{"formula": "Mo4S3Se3Te2", "sg": "Pm", "case": "-3% biaxial strain in the (001) plane", "xc": "HSE06@PBE", "calculated electronic band gap [eV]": 1.08}
{"formula": "B2 NiAl", "sg": "Pm-3m", "case": "+1% uniaxial strain along [110]", "xc": "r2SCAN+rVV10", "electronic DOS in a window of about ±0.2 eV centered on the Fermi energy [states/eV per atom]": 0.416, "mean Fermi speed [10⁵ m/s]": 7.057}
{"formula": "HfSi4C5", "sg": "#119", "xc": "DFT-PBE", "remark": "doubtful: the cell is unstable against strain in DFT", "second-order elastic constant C11 [GPa]": 424.0, "second-order elastic constant C12 [GPa]": 27.84, "second-order elastic constant C13 [GPa]": 120.6, "second-order elastic constant C33 [GPa]": 346.1, "second-order elastic constant C44 [GPa]": -12.94}
{"formula": "ordered Ta0.5Nb0.5As0.5P0.5", "sg": "#44", "xc": "PET-OMat-S (machine-learned potential)", "mean atomic volume [Å^3/atom]": 16.9}
{"formula": "magnesium metastannate", "sg": "#62", "xc": "DFT-PBEsol", "E_form [eV/atom]": -2.14}
{"formula": "antiperovskite PbSr3O", "xc": "DFT (LDA)", "E_form [eV/atom]": -1.68}
{"formula": "AlScLa2O6", "sg": "#87", "case": "(001)-plane biaxial strain: +1.6%, cell clamped out of plane", "xc": "DFT (r2SCAN)", "ΔE vs. the undeformed cell [meV atom⁻¹]": 6.977, "mean in-plane stress (negative in compression) [GPa]": 5.991}
{"formula": "SnTiPb2O6", "sg": "#107", "case": "under biaxial strain of +1.6% in the (001) plane", "xc": "DFT-PBEsol", "mean atomic volume [Å^3/atom]": 13.2}
{"formula": "Ni4Cd3Ge3", "sg": "P2/m", "xc": "DFT-PBE", "electronic DOS in a window of about ±0.2 eV centered on the Fermi energy [states/eV per atom]": 0.350}
{"formula": "PtSnS4", "sg": "#74", "xc": "DFT-PBEsol", "calculated electronic band gap [eV]": 0.66}
{"formula": "MoHfCN", "sg": "#174", "case": "under 8 GPa pressure", "xc": "MACE-MPA-0 (machine-learned potential)", "mean atomic volume [Å^3/atom]": 11.5}
{"formula": "In2PI", "sg": "#187", "case": "under 1 GPa pressure", "xc": "hybrid DFT (HSE06)", "calculated electronic band gap [eV]": 0.88}
{"formula": "calcium monoselenide", "sg": "#225", "case": "in the CaS lattice", "observed": "unstrained CaSe (NaCl type, Fm-3m): smallest direct gap 4.9 eV (single crystal, 2 K, direct gap at X point)", "xc": "GW (G0W0@PBE)", "calculated Eg^dir [eV]": 4.459}
{"formula": "cubic perovskite NbCaO3", "sg": "#221", "xc": "DFT-PBEsol", "E_form [eV/atom]": -2.86}
{"formula": "SiO2", "sg": "C2/c", "case": "-2.25% biaxial strain in the (001) plane", "observed": "unstrained SiO2 (P42/mnm): optical gap 8.75 eV (single crystal, 290 K, optical absorption threshold)", "xc": "PBE+D3", "calculated Eg^dir [eV]": 5.915}
{"formula": "V2Se5", "sg": "I4/mmm", "xc": "PET-MAD-S 1.6 (machine-learned potential)", "second-order elastic constant C11 [GPa]": 76.47, "second-order elastic constant C12 [GPa]": 92.16, "second-order elastic constant C13 [GPa]": 20.56, "second-order elastic constant C33 [GPa]": 51.45, "second-order elastic constant C44 [GPa]": 11.46}
{"formula": "Co6NbW", "sg": "#123", "case": "under biaxial strain of +2.4% in the (001) plane", "xc": "PET-MAD-S 1.6 (machine-learned potential)", "mean atomic volume [Å^3/atom]": 11.8}
{"formula": "PtNiCu2", "sg": "C2/m", "xc": "DFT-PBE", "E_form [eV/atom]": -0.09}
{"formula": "InGa3O6", "sg": "R3", "case": "+1.2% biaxial strain in the (0001) plane", "observed": "In0.5Ga1.5O3 (alloy, monoclinic beta-Ga2O3 type (dominant), C2/m): band gap 4.55 eV (film)", "xc": "GLLB-SC", "calculated Eg^dir [eV]": 4.114}
{"formula": "ordered In0.5Ga0.5As", "sg": "#156", "case": "(11-20)-plane biaxial strain: +3%, cell clamped out of plane", "observed": "In0.5Ga0.5As (alloy, F-43m): band gap 0.72 eV (polycrystal, 300 K, direct, n = 5e16 to 2.5e18 cm-3, photoconductivity)", "xc": "DFT (r2SCAN)", "calculated electronic band gap [eV]": 0.00}
{"formula": "hafnium germanate", "sg": "#65", "xc": "DFT-PBE", "E_form [eV/atom]": -2.45}
{"formula": "Li2Ge5", "sg": "#127", "xc": "DFT (r2SCAN)", "remark": "doubtful: the k-mesh, or the interpolation on it, may be too coarse", "electronic DOS in a window of about ±0.4 eV centered on the Fermi energy [states/eV per atom]": 0.263}
{"formula": "TiYO3", "sg": "#221", "xc": "DFT-PBE", "crystallographic density Dx [g/cc]": 5.228, "⟨dNN⟩ [Å]": 2.104, "unit-cell parameter a [Å]": 3.886, "average distance from the Ti site to its 6 nearest neighbors [Å]": 1.943}
{"formula": "cubic strontium zirconium trioxide", "case": "under 4.5 GPa pressure", "xc": "hybrid DFT (HSE06)", "calculated electronic band gap [eV]": 4.93}